Simulation summary

chalcopyrite-type LiPN₂ | r2SCAN | modulus of elasticity in shear 107 GPa | Young's modulus E 258 GPa
B2 Lu1 Ru3 [No. 191] | r2SCAN | volume 12.8 Å3/atom; vs measured: volume = 12.88 Å³/atom (diffraction)